First-principles data

Compound & Symmetry & Theory & Average volume per atom [Å³/atom] & expt. \\
\hline
LaTiO3 & P-3m1 & SevenNet-0 (machine-learned potential) & 13 & LaTiO3 (Pm-3m): volume 12.05 Å³/atom (diffraction) \\